## MgZn2O3 (10-10) surface (No. 164), 5.2 Å film
HSE12s results
calculated smallest direct gap: 1.567 eV
expt.: MgZn2O3 (alloy, P63mc): band gap = 3.99 eV (film, optical transmission)

## Ir4Cu (No. 87), Ag_Cu, 1 in 8
r2SCAN+SOC results
remark: doubtful: it includes the strain energy of another functional's geometry
ΔE_sub: 1.24 eV

## CaPt3B (No. 162), neutral B_i, 30-atom cell
HISS results
density of states within about 0.4 eV of the Fermi energy: 0.250 states/eV per atom

## WReS4 (No. 2), sheet, 1 layer
rev-vdW-DF2 results
E_vac − E_CBM: 5.77 eV

## Pb4SSe3 (P21/m)
r2SCAN results
remark: doubtful
m_h* (harmonic average over directions): 0.140 mₑ

## W2Pt3Pd (Pmm2), (110) surface, 9.0 Å film
r2SCAN results
E_vac − E_F: 5.27 eV

## ZnWF6 (No. 148)
AM05 results
density of states within about 0.4 eV of the Fermi energy: 1.006 states/eV per atom

## LiAgAl2S4 (No. 121), neutral Al_Ag, 40-atom cell
HSE06 results
calculated width of the largest electronic gap close to E_F: 1.996 eV
calculated gap between the highest occupied and lowest unoccupied levels: 1.419 eV